Q: What does DFT (r2SCAN) give for ScFeAl2 (Cmcm) (spins alternating (100) planes)?
A: The net spin moment is 0.00 μ_B/atom.

Q: What does DFT (PBEsol) give for rhombohedral ordered Rb1.5KLi0.5As (No. 166) (remark: doubtful)?
A: The average ε∞ is 6.886 and the directionally averaged long-wavelength refractive index is 2.624.

Q: What does DFT-LDA give for monoclinic Mo1 Pt3 Te8 (No. 12)?
A: The calculated band gap is 0.00 eV.

Task: estimate the DFT (r2SCAN) result for monoclinic ordered Zr0.8Ti0.2N (No. 12).
Answer: cell volume per atom 13.7 Å³/atom

Q: What does rSCAN give for ScV2 (P6/mmm) (+2% biaxial strain in the (0001) plane)?
A: The cell volume per atom is 16.8 Å³/atom.

Task: estimate the r2SCAN0 result for chalcopyrite AgAlSe2 (-1.6% axial strain in the [110] direction).
Answer: threshold energy for strong absorption (10 per micrometer) 4.524 eV, reflectivity at 589 nm 16.43 %, refractive index at 589 nm 2.363, absorption index k at 589 nm 0.000, refractive index at 193 nm 2.682 and absorption index k at 193 nm 1.366
In experiments on unstrained AgAlSe2 (chalcopyrite, I-42d), the refractive index is 2.47.

Q: What does N12 give for orthorhombic Pt1 Ti3 (No. 63)?
A: The cell volume per atom is 16.3 Å³/atom.
Measurements on Pt1 Ti3 (Pm-3n) find a volume of 15.91 Å³/atom (diffraction).

Task: estimate the PET-MAD-S 1.6+D3(BJ) (machine-learned potential) result for rhombohedral As4 Ga4 Hg1 Se1 (No. 160).
Answer: bulk elastic modulus 62 GPa

Task: estimate the HSE06+D3 result for Zr2IClBr4 (Cm) (Cm order with 33% unlike pairs).
Answer: energy per atom referenced to the Amm2 atomic arrangement 1.118 meV/atom

Q: What does PET-OMAD-S (machine-learned potential) give for Ti3GaC2 (P63/mmc) (remark: without LO-TO splitting)?
A: The maximum zone-center phonon frequency (no LO-TO splitting) is 665 cm^-1.

Task: estimate the DFT (PBEsol) result for orthorhombic Bi1 Br2 Ca8 P1 Te4 (No. 21).
Answer: directional harmonic mean hole mass ⟨1/mh*⟩⁻¹ 0.302 mₑ

Q: What does DFT (PBEsol) give for monoclinic Cs2 Pb1 S4 Zn2 (No. 12) (+1.6% biaxial strain in (001), no Poisson relaxation)?
A: The directional harmonic mean hole mass ⟨1/mh*⟩⁻¹ is 1.174 mₑ, the optical transition energy (median) is 4.972 eV, the ΔE vs. the undeformed cell is 2.868 meV/atom and the average in-plane normal stress (+ tensile, − compressive) is 1.154 GPa.

Task: estimate the DFT (r2SCAN) result for tetragonal As1 Pd5 Sc1 (No. 123).
Answer: DOS within ~0.2 eV of EF 0.232 states/eV per atom, G_VRH 60.72 GPa, Hill-averaged Young's modulus 161.6 GPa, elastic stiffness constant C11 223.4 GPa, elastic stiffness constant C12 135.0 GPa and elastic stiffness constant C13 120.5 GPa

Q: What does SevenNet-0 (machine-learned potential) give for rhombohedral Ag1 Co1 (No. 166) ((0001) biaxial strain, ε = +0.8%)?
A: The cell volume per atom is 14.7 Å³/atom.

Task: estimate the SevenNet-0 (machine-learned potential) result for rhombohedral ordered Hg0.4Mg0.6Se (No. 160).
Answer: frequency of the lowest Γ-point optical mode (negative values denote imaginary frequencies) 19.18 cm^-1

Task: estimate the optB88-vdW result for tetragonal Ni1 Rh1 V2 (No. 123) (remark: doubtful: it includes the strain energy of another functional's geometry).
Answer: E_f -0.24 eV atom⁻¹

Q: What does DFT (r2SCAN) give for Zr4MoN4 (I4/m) (-1.5% biaxial strain in the (001) plane)?
A: The lattice strain Δd/d0 of the (001) planes is 0.557 %.

Q: What does WC give for orthorhombic Cr1 Sb2 Ti6 (No. 38) (+1% axial strain in the [001] direction)?
A: The DOS within ~0.2 eV of EF is 1.087 states/eV per atom.

Task: estimate the DFT (r2SCAN) result for CuGaO2 (Pna21).
Answer: calculated smallest valence-to-conduction band gap at the same k-point 0.244 eV
Experimentally, CuGaO2 (Pna21) has a band gap of 1.47 eV (powder, diffuse reflectance absorption edge).

Task: estimate the PET-OMAD-S (machine-learned potential) result for monoclinic P3 W2 (No. 12).
Answer: E_f -0.44 eV atom⁻¹

Q: What does RS-DDH give for rhombohedral Br2 Hf1 Se1 (No. 160)?
A: The calculated band gap is 3.49 eV.

Q: What does DFT (r2SCAN) give for trigonal C4 Mo2 Ta1 W1 (No. 156) ((0001) biaxial strain, ε = +1%)?
A: The lattice parameter a is 2.974 Å, the unit-cell edge length c is 11.33 Å, the calculated density is 11.57 g/cc, the avg. NN distance rNN is 2.209 Å, the d_min(C–first shell) is 2.189 Å and the longest C bond length in the first coordination shell is 2.277 Å.

Q: What does DFT (PBEsol) give for tetragonal Hf1 O4 Si1 (No. 141)?
A: The cell volume per atom is 10.8 Å³/atom.
In experiments on it, the volume is 10.73 Å³/atom (diffraction).

Q: What does DFT (r2SCAN) give for Rh2NiCu2Al5 (Cm)?
A: The calculated density is 6.236 g/cc, the avg. NN distance rNN is 2.449 Å, the lattice parameter a is 11.95 Å, the cell length b is 4.106 Å, the unit-cell edge length c is 6.844 Å and the conventional unit cell angle β is 123.4 °.

Task: estimate the DFT (PBEsol) result for CaRuC (P4/nmm) (on the lattice of CaFeC).
Answer: DOS within ~0.2 eV of EF 0.639 states/eV per atom

Task: estimate the DFT (PBEsol) result for tetragonal Al4 Cr3 V1 (No. 123).
Answer: DOS within ~0.2 eV of EF 0.779 states/eV per atom, spin polarisation near the Fermi level -15.14 % and largest local magnetic moment (spin contribution) 2.428 Bohr magnetons

Task: estimate the DFT (PBEsol) result for monoclinic Co1 Ni8 Pt2 (No. 12) ((010) biaxial strain, ε = -0.5%).
Answer: longest Co bond length in the first coordination shell 2.503 Å and lattice strain Δd/d0 of the (010) planes 0.607 %

Q: What does hybrid DFT (HSE06) give for monoclinic Ag4 Sn1 (No. 12) ((100) biaxial strain, ε = +1.2%)?
A: The calculated band gap is 0.00 eV.

Task: estimate the LAK result for monoclinic Ba6 K3 O3 P2 Sb1 (No. 12).
Answer: calculated smallest valence-to-conduction band gap at the same k-point 0.931 eV

Task: estimate the r2SCAN+D4 result for orthorhombic Al4 C1 O4 (No. 36) (+1.5% axial strain in the [001] direction) (remark: doubtful).
Answer: directional harmonic mean hole mass ⟨1/mh*⟩⁻¹ 5.284 mₑ

Task: estimate the DFT (r2SCAN) result for monoclinic Cd1 Sn2 Te3 (No. 15) (with the lattice vectors of Sn2GeTe3).
Answer: DOS within ~0.4 eV of EF 0.150 states/eV per atom

Q: What does DFT (PBEsol) give for L12 LaPd3 (Pm-3m)?
A: The DOS within ~0.4 eV of EF is 0.308 states/eV per atom.